Simulation summary

At the DFT-PBEsol level, NiPdFe$_3$Mn (space group Pm) (remark: doubtful) shows a unit-cell edge length a of 4.438 Å, a cell parameter along the b axis of 2.531 Å, a cell parameter along the c axis of 6.190 Å, a ρ of 9.259 g/cc, a mean NN distance of 2.473 Å and an angle between the a and c axes of the conventional cell of 91.30 °.
According to DFT-r2SCAN, CuIrRuNb (space group Pmmm) has a unit-cell edge length a of 3.617 Å, a cell parameter along the b axis of 3.922 Å, a cell parameter along the c axis of 4.003 Å, a ρ of 13.15 g/cc, a mean NN distance of 2.668 Å and a mean separation ⟨d⟩ between ruthenium and its 12 closest neighbors of 2.723 Å.
At the DFT-HSE06 level, BSi$_2$As (space group I$\bar{4}$2d) shows a unit-cell edge length a of 5.071 Å, a cell parameter along the c axis of 10.02 Å, a ρ of 3.657 g/cc, a mean NN distance of 2.112 Å and a mean separation ⟨d⟩ between silicon and its 2 closest neighbors of 2.021 Å.
Experiment gives InP (F-43m) a density of 4.81 g/cm³. According to DFT-HSE06, indium monophosphide (space group P4$_2$/mnm) has a unit-cell edge length a of 7.200 Å, a cell parameter along the c axis of 4.179 Å, a ρ of 4.470 g/cc, a mean NN distance of 2.535 Å and a mean separation ⟨d⟩ between indium and its 4 closest neighbors of 2.560 Å.
According to DFT-PBEsol, ZnIrMg (space group Amm2) has a unit-cell edge length a of 4.280 Å, a cell parameter along the b axis of 3.033 Å, a cell parameter along the c axis of 13.41 Å, a ρ of 10.76 g/cc, a mean NN distance of 2.656 Å and a mean separation ⟨d⟩ between iridium and its 12 closest neighbors of 2.750 Å.
When FeCo (Pm-3m) is measured, a = 2.86 Å (wairauite) and the density is 8.2 g/cm³ (wairauite). At the DFT-PBEsol level, alpha′-FeCo shows a unit-cell edge length a of 2.800 Å, a ρ of 8.685 g/cc, a mean NN distance of 2.425 Å and a mean separation ⟨d⟩ between cobalt and its 8 closest neighbors of 2.425 Å.
At the r²SCAN+D3(BJ) level, a nanosheet of GaNi$_3$Te$_2$ shows a unit-cell edge length a of 3.934 Å, a mean NN distance of 2.445 Å and a geometric thickness (center to center of the outermost atoms) of 4.995 Å.
According to DFT-r2SCAN, Y$_5$C (space group R$\bar{3}$m) has a unit-cell edge length a of 3.603 Å, a cell parameter along the c axis of 45.43 Å, a ρ of 4.454 g/cc, a mean NN distance of 3.032 Å and a mean separation ⟨d⟩ between carbon and its 6 closest neighbors of 2.479 Å.
According to DFT-r2SCAN, MgMoTiC (space group P6$_3$mc) has a unit-cell edge length a of 3.046 Å, a cell parameter along the c axis of 14.66 Å, a ρ of 5.079 g/cc, a mean NN distance of 2.322 Å and a mean separation ⟨d⟩ between titanium and its 3 closest neighbors of 2.085 Å.
At the DFT-r2SCAN level, B19 PtNb shows a unit-cell edge length a of 4.630 Å, a cell parameter along the b axis of 2.784 Å, a cell parameter along the c axis of 5.033 Å, a ρ of 14.75 g/cc, a mean NN distance of 2.784 Å and a mean separation ⟨d⟩ between platinum and its 12 closest neighbors of 2.840 Å.
According to DFT-r2SCAN, PdTa (space group P4/nmm) has a unit-cell edge length a of 3.288 Å, a cell parameter along the c axis of 6.065 Å, a ρ of 14.56 g/cc, a mean NN distance of 2.695 Å and a mean separation ⟨d⟩ between tantalum and its 14 closest neighbors of 2.974 Å.
In the lab, TiO2 (Pbcn) shows a = 4.531, b = 5.501, c = 4.906 Å (powder, on the paper's own axes) and a density of 4.33 g/cm³ (columbite TiO2-II). At the DFT-r2SCAN level, columbite titanium(IV) oxide shows a unit-cell edge length a of 4.550 Å, a cell parameter along the b axis of 5.515 Å, a cell parameter along the c axis of 4.909 Å, a ρ of 4.306 g/cc, a mean NN distance of 1.880 Å and a mean separation ⟨d⟩ between titanium and its 6 closest neighbors of 1.973 Å.
According to DFT-r2SCAN, SnSr$_2$BaO (space group P4/mmm) has a unit-cell edge length a of 5.224 Å, a cell parameter along the c axis of 5.356 Å, a ρ of 5.081 g/cc, a mean NN distance of 2.842 Å and a mean separation ⟨d⟩ between strontium and its 2 closest neighbors of 2.612 Å.
At the DFT-r2SCAN level, Sn$_2$Mg$_2$Sr (space group I4/mmm) shows a unit-cell edge length a of 4.763 Å, a cell parameter along the c axis of 12.38 Å, a ρ of 4.418 g/cc, a mean NN distance of 3.046 Å and a mean separation ⟨d⟩ between tin and its 5 closest neighbors of 2.896 Å.
According to r²SCAN+D3(BJ), TaSeS (space group Cm) has a unit-cell edge length a of 24.91 Å, a cell parameter along the b axis of 3.422 Å, a cell parameter along the c axis of 5.917 Å, a ρ of 7.716 g/cc, a mean NN distance of 2.499 Å and an angle between the a and c axes of the conventional cell of 94.78 °.
According to DFT-PBEsol, Zn$_3$CoMg$_2$ (space group R$\bar{3}$m) has a unit-cell edge length a of 5.008 Å, a cell parameter along the c axis of 12.18 Å, a ρ of 5.721 g/cc, a mean NN distance of 2.615 Å and a mean separation ⟨d⟩ between zinc and its 6 closest neighbors of 2.500 Å.
At the HSE06+D3 level, a sheet of MgSnSi2O6 (two layers, parallel, Sn over Mg) shows a unit-cell edge length a of 4.743 Å, a mean NN distance of 1.822 Å, a geometric thickness (center to center of the outermost atoms) of 10.21 Å and a distance between the centres of the two layers of 6.629 Å.
At the DFT-r2SCAN level, D0a TiCu$_3$ shows a unit-cell edge length a of 4.270 Å, a cell parameter along the b axis of 5.387 Å, a cell parameter along the c axis of 4.383 Å, a ρ of 7.858 g/cc, a mean NN distance of 2.517 Å and a mean separation ⟨d⟩ between titanium and its 12 closest neighbors of 2.620 Å.
According to DFT-PBEsol, strontium superoxide (space group P2/m) has a unit-cell edge length a of 3.425 Å, a cell parameter along the b axis of 3.496 Å, a cell parameter along the c axis of 6.123 Å, a ρ of 3.442 g/cc, a mean NN distance of 1.600 Å and an angle between the a and c axes of the conventional cell of 94.18 °.
According to DFT-HSE06, BeCaSbH (space group P3m1) has a unit-cell edge length a of 4.110 Å, a cell parameter along the c axis of 4.723 Å, a ρ of 4.130 g/cc, a mean NN distance of 1.944 Å and an average distance between each Be atom and its closest neighbour of 1.456 Å.
According to DFT-HSE06, GaYCO (space group P6$_3$mc) has a unit-cell edge length a of 3.463 Å, a cell parameter along the c axis of 10.47 Å, a ρ of 5.700 g/cc, a mean NN distance of 2.056 Å and a mean separation ⟨d⟩ between gallium and its 4 closest neighbors of 2.070 Å.
According to r²SCAN+D3(BJ), a nanosheet of ordered GaTe$_{0.5}$Se$_{0.5}$ (bilayer, one layer rotated by 180°, Se at the hollow site) has a unit-cell edge length a of 3.918 Å, a mean NN distance of 2.497 Å, a geometric thickness (center to center of the outermost atoms) of 13.10 Å and a distance between the centres of the two layers of 8.260 Å.
Measurements on NbAl3 (I4/mmm) find a = 3.832, c = 8.597 Å (D0_22, polycrystal, about 0.9 at.% Ni dissolved, X-ray diffraction). Measurements on NbAl3 (DO22, I4/mmm) find a density of 4.5 g/cm³ (approximate). According to DFT-r2SCAN, D022 NbAl3 (space group I4/mmm) has a unit-cell edge length a of 3.834 Å, a cell parameter along the c axis of 8.578 Å, a ρ of 4.579 g/cc, a mean NN distance of 2.711 Å and a mean separation ⟨d⟩ between aluminum and its 12 closest neighbors of 2.821 Å.
According to DFT-r2SCAN, Au$_2$Ti (space group P6/mmm) has a unit-cell edge length a of 4.630 Å, a cell parameter along the c axis of 2.746 Å, a ρ of 14.39 g/cc, a mean NN distance of 2.697 Å and a mean separation ⟨d⟩ between gold and its 11 closest neighbors of 2.867 Å.
At the DFT-r2SCAN level, Sr$_3$NBi (space group P6$_3$/mmc) shows a unit-cell edge length a of 7.335 Å, a cell parameter along the c axis of 6.385 Å, a ρ of 5.424 g/cc, a mean NN distance of 2.754 Å and a mean separation ⟨d⟩ between strontium and its 2 closest neighbors of 2.524 Å.
Experimentally, Mo3Si (Pm-3n) has a = 4.898 Å (A15) and a density of 8.97 g/cm³ (A15, from lattice constants, X-ray). According to DFT-r2SCAN, Cr3Si-type trimolybdenum silicide has a unit-cell edge length a of 4.885 Å, a ρ of 9.001 g/cc, a mean NN distance of 2.515 Å and a mean separation ⟨d⟩ between molybdenum and its 14 closest neighbors of 2.839 Å.
According to DFT-r2SCAN, Pt₂SrGeSi (space group P4/nmm) has a unit-cell edge length a of 4.360 Å, a cell parameter along the c axis of 9.977 Å, a ρ of 10.13 g/cc, a mean NN distance of 2.643 Å and a mean separation ⟨d⟩ between germanium and its 4 closest neighbors of 2.560 Å.
At the DFT-PBEsol level, PtCoFe$_2$ (space group I4/mmm) shows a unit-cell edge length a of 3.653 Å, a cell parameter along the c axis of 7.270 Å, a ρ of 12.52 g/cc, a mean NN distance of 2.577 Å and a mean separation ⟨d⟩ between iron and its 12 closest neighbors of 2.579 Å.
According to DFT-r2SCAN, TiScGe (space group P4/nmm) has a unit-cell edge length a of 3.905 Å, a cell parameter along the c axis of 7.301 Å, a ρ of 4.934 g/cc, a mean NN distance of 2.766 Å and a mean separation ⟨d⟩ between germanium and its 9 closest neighbors of 2.791 Å.
At the DFT-r2SCAN level, AuCuLaGe$_2$ (space group I$\bar{4}$m2) shows a unit-cell edge length a of 4.317 Å, a cell parameter along the c axis of 10.48 Å, a ρ of 9.260 g/cc, a mean NN distance of 2.681 Å and a mean separation ⟨d⟩ between germanium and its 5 closest neighbors of 2.545 Å.
In experiments on SrPt2Sb2 (P4/nmm), a = 4.603, c = 10.565 Å (CaBe2Ge2 type, earlier literature report of tetragonal cell). At the DFT-r2SCAN level, SrPt2Sb2 (space group P4/nmm) shows a unit-cell edge length a of 4.720 Å, a cell parameter along the c axis of 10.51 Å, a ρ of 10.23 g/cc, a mean NN distance of 2.826 Å and a mean separation ⟨d⟩ between strontium and its 18 closest neighbors of 3.603 Å.
At the DFT-r2SCAN level, InAuHf (space group F$\bar{4}$3m) shows a unit-cell edge length a of 6.422 Å, a ρ of 12.29 g/cc, a mean NN distance of 2.781 Å and a mean separation ⟨d⟩ between indium and its 4 closest neighbors of 2.781 Å.